Computed values

r2SCAN meta-GGA gives Ga<sub>2</sub>PtRhTi<sub>2</sub> (P-6m2, #187) (+2.4% biaxial strain in the (0001) plane) a near-Fermi-level density of states (DOS, window half-width ≈ 0.2 eV) of 0.483 states/eV per atom, an energy relative to the unstrained structure of 17.55 meV/atom and a half-trace of the in-plane stress tensor (compression negative) of 7.629 GPa.

DFT-LDA predicts that AlOSr<sub>3</sub> (Pm-3m, #221) has a near-Fermi-level density of states (DOS, window half-width ≈ 0.2 eV) of 1.032 states/eV per atom, a G<sub>VRH</sub> of 22.41 GPa, a VRH-averaged elastic modulus E of 58.12 GPa, a C<sub>11</sub> of 64.06 GPa, a C<sub>12</sub> of 39.45 GPa and a C<sub>44</sub> of 33.45 GPa.

DFT (PBEsol) predicts that Ba<sub>2</sub>MoO<sub>4</sub> (I4/mmm, #139) has a near-Fermi-level density of states (DOS, window half-width ≈ 0.2 eV) of 0.394 states/eV per atom.

r2SCAN meta-GGA gives CuNiPtSc (Pmmm, #47) a near-Fermi-level density of states (DOS, window half-width ≈ 0.2 eV) of 0.235 states/eV per atom, a ⟨v<sub>F</sub>⟩ of 3.927 10⁵ m/s, a Drude ħω_p (rms average over x, y and z) of 3.074 eV and an orientationally averaged ρλ figure of merit of 29.12 10⁻¹⁶ Ω m².

optPBE-vdW predicts that RhSc<sub>2</sub>Sn (P4/mmm, #123) has a near-Fermi-level density of states (DOS, window half-width ≈ 0.2 eV) of 0.585 states/eV per atom and a ⟨v<sub>F</sub>⟩ of 4.002 10⁵ m/s.

HSEsol predicts that GaGeZn<sub>2</sub>Zr<sub>2</sub> (P-6m2, #187) has a near-Fermi-level density of states (DOS, window half-width ≈ 0.2 eV) of 0.204 states/eV per atom.

AM05+SOC gives CeCuGe (P6<sub>3</sub>/mmc, #194) (+1.6% biaxial strain in the (0001) plane, other dimensions held) a near-Fermi-level density of states (DOS, window half-width ≈ 0.2 eV) of 3.075 states/eV per atom, a largest atomic spin magnetic moment of 0.656 Bohr magnetons and a highest atom-resolved orbital moment m<sub>L</sub> in absolute value of 0.497 Bohr magnetons. In the lab, unstrained CeCuGe (P63/mmc) shows an ordered moment of 1.11 μB (for Ce, 1.5 K, neutron powder diffraction).

HISS predicts that Pt2Co3 (R-3m) has a near-Fermi-level density of states (DOS, window half-width ≈ 0.2 eV) of 0.261 states/eV per atom, a spin polarization near the Fermi level of -15.68 % and a largest atomic spin magnetic moment of 2.437 Bohr magnetons.

MS0 predicts that HfMoRuTa (P4mm, #99) has a near-Fermi-level density of states (DOS, window half-width ≈ 0.2 eV) of 0.708 states/eV per atom and a ⟨v<sub>F</sub>⟩ of 4.318 10⁵ m/s.

r2SCAN meta-GGA gives Pd5Au (P4/mmm) (remark: doubtful) a near-Fermi-level density of states (DOS, window half-width ≈ 0.2 eV) of 1.639 states/eV per atom.

HSE03 gives AsBa<sub>2</sub> (I4/mmm, #139) (+3% biaxial strain in the (100) plane) a near-Fermi-level density of states (DOS, window half-width ≈ 0.2 eV) of 0.411 states/eV per atom, an energy relative to the unstrained structure of 14.33 meV/atom and a half-trace of the in-plane stress tensor (compression negative) of 1.964 GPa.

HSE03 predicts that InGa (P-6m2) has a near-Fermi-level density of states (DOS, window half-width ≈ 0.2 eV) of 0.385 states/eV per atom and a ⟨v<sub>F</sub>⟩ of 16.10 10⁵ m/s.

HSE06 hybrid DFT predicts that AgGaSn (Fmmm, #69) (on the lattice of CuGaSn) has a near-Fermi-level density of states (DOS, window half-width ≈ 0.2 eV) of 0.328 states/eV per atom.

DFT (PBEsol) gives TiCuB (P-3m1) (on the lattice of TiAuB) a near-Fermi-level density of states (DOS, window half-width ≈ 0.2 eV) of 0.578 states/eV per atom, a Drude ħω_p (rms average over x, y and z) of 2.269 eV, an in-plane Drude plasma frequency of 2.347 eV, an ω<sub>p</sub> ∥ c of 2.103 eV, an orientationally averaged ρλ figure of merit of 21.11 10⁻¹⁶ Ω m² and an ab-plane ρ × λ of 19.32 10⁻¹⁶ Ω m².

WC gives RhRu<sub>7</sub> (Fm-3m, #225) a near-Fermi-level density of states (DOS, window half-width ≈ 0.2 eV) of 1.016 states/eV per atom.

LAK gives ordered PdIn<sub>0.5</sub>Ga<sub>0.5</sub> (P4/mmm, #123) (remark: doubtful) a near-Fermi-level density of states (DOS, window half-width ≈ 0.2 eV) of 0.398 states/eV per atom and a ⟨v<sub>F</sub>⟩ of 7.075 10⁵ m/s.